DFT results

In experiments on Co2Sc (Fd-3m), the volume is 13.63 Å³/atom (diffraction).
Task: estimate the DFT-PBEsol result for cubic Laves phase Co2Sc.
Answer: atomic volume 13.0 Å³ per atom

Q: What does DFT-HSE06 give for tetragonal AlAgSiTe4 [I-4] (+1.6% uniaxial strain parallel to [001])?
A: The a-axis lattice constant is 6.130 Å, the c-axis lattice parameter is 11.61 Å, the ρ is 5.127 g cm⁻³, the mean nearest-neighbour distance is 2.586 Å, the min. Ag–1NN distance is 2.809 Å and the longest Ag bond length in the first coordination shell is 2.809 Å.